When Ti4GeC3 [P-43m, no. 215] is calculated with LDA, the calculated band gap is 0.00 eV.
When NbTaY6O14 [C2/m, no. 12] (biaxial ε∥ = +0.75%, (010) plane) is calculated with PBE (remark: doubtful), the mean electron effective mass is 2.56 electron masses.
When Sc5InN6 [C2/m] is calculated with r2SCAN, the formation energy is -1.80 eV per atom.
When AgRbF3 [Pm-3m, no. 221] (I4/mcm starting geometry) is calculated with LDA, the formation energy is -2.04 eV per atom.
When Zn2CdMgS4 [P3m1, no. 156] (P3m1 chemical order, 30% hetero-pairs) is calculated with r2SCAN, the density is 3.779 g/cm³, the mean distance to the nearest neighbour is 2.380 Å, the lattice constant a is 3.936 Å and the lattice constant c is 25.93 Å.
We ran PBE on TiAlSnLaO6 [F-43m, no. 216] and found that its mean electron effective mass is 1.20 electron masses.
We ran PET-OMAD-S (machine-learned potential) on InMo3Te3 [P6_3/m, no. 176] (+2% [11-20] uniaxial strain) and found that its energy relative to the unstrained cell is 1.009 meV/atom and its uniaxial stress, positive in tension is 0.614 GPa.
We ran PBEsol on Ag2BaGeS4 [I-42m, no. 121] (biaxial ε∥ = +1%, (001) plane) and found that its mean electron effective mass is 0.20 electron masses.
When LiNaAs2Se4 [Cm, no. 8] (+2% [010] uniaxial strain) is calculated with PBEsol, the volume is 22.6 Å³ per atom.
We ran PW91 on a sheet of GeSb2Se4 (remark: doubtful) and found that its electron affinity is 4.92 eV.
We ran PBE on cubic barium titanate [Pm-3m, no. 221] (biaxial ε∥ = +2%, (111) plane) and found that its lattice constant a is 4.070 Å, its density is 5.745 g/cm³, its mean distance to the nearest neighbour is 2.198 Å, its shortest distance from Ti to its first shell of neighbours is 2.035 Å, its longest distance from Ti to its first shell of neighbours is 2.035 Å and its strain normal to the (111) plane is -0.975 %. Experimentally, unstrained BaTiO3 (cubic perovskite, Pm-3m) has a = 4.009 Å (above 125 C). Experimentally, unstrained BaTiO3 (cubic, Pm-3m) has a density of 6.02 g/cm³.
We ran PBE on HfSiC2 [P6_3mc, no. 186] and found that its calculated band gap is 1.07 eV.
When Mo2W2S5Se3 [Cm, no. 8] is calculated with GFN1-xTB (tight binding), the volume is 18.0 Å³ per atom.
We ran SevenNet-0 (machine-learned potential) on Mn2Cu2AsSb [P2_1/m, no. 11] (-4.5% [100] uniaxial strain) and found that its energy relative to the unstrained cell is 4.731 meV/atom and its uniaxial stress, positive in tension is -2.038 GPa.
When Al3Zn2Ni5 [P4/mmm, no. 123] is calculated with PET-OMat-S (machine-learned potential), the elastic constant C44 is 112.0 GPa.
When copper chromite [Fd-3m, no. 227] (biaxial ε∥ = -0.75%, (111) plane) is calculated with PBE, the largest spin moment on one atom is 2.635 μB, the energy relative to the unstrained cell is 1.120 meV/atom and the mean in-plane stress, positive in tension is -2.049 GPa. Measurements on unstrained CuCr2O4 (Fddd) find an ordered moment of 2.61 μB (for Cr, 2 K, neutron powder diffraction).
We ran LDA on ZrHfBa2O6 [P4/mmm, no. 123] (P = 4.5 GPa) and found that its mean electron effective mass is 0.46 electron masses.
We ran PET-MAD-S 1.6+D3(BJ) (machine-learned potential) on In4N3Cl3 [Cm, no. 8] (biaxial ε∥ = +1%, (001) plane) and found that its energy relative to the unstrained cell is 1.208 meV/atom and its mean in-plane stress, positive in tension is 0.962 GPa.
When Sn2Ag3Au3 [Pmm2, no. 25] (ε = +1.6% along [010], all other strain components zero) is calculated with LDA (remark: doubtful), the density of states within about 0.2 eV of the Fermi level is 0.297 states/eV per atom.
We ran PET-OMat-S (machine-learned potential) on NbVO4 [Cmmm, no. 65] (P = 16 GPa) and found that its volume is 10.8 Å³ per atom.
We ran LDA on TaTiN2 [P3m1, no. 156] (with the lattice vectors of TiWN2) and found that its density of states within about 0.2 eV of the Fermi level is 0.661 states/eV per atom and its mean Fermi velocity is 3.064 10⁵ m/s.
We ran r2SCAN on Bi2Mg2O7 [C2/m, no. 12] (remark: doubtful) and found that its hole mass (harmonic mean over directions) is 1.476 m_e.
When ZrHfCl8 [P2, no. 3] (biaxial ε∥ = +1.5%, (001) plane) is calculated with PET-OMAD-S+D3(BJ) (machine-learned potential), the energy relative to the unstrained cell is 1.312 meV/atom and the mean in-plane stress, positive in tension is 0.512 GPa.
We ran SevenNet-0 (machine-learned potential) on Al2GaAsSb2 [P3m1, no. 156] (-2.25% equibiaxial strain in (0001), other strain components zero) and found that its energy relative to the unstrained cell is 10.37 meV/atom and its mean in-plane stress, positive in tension is -2.780 GPa.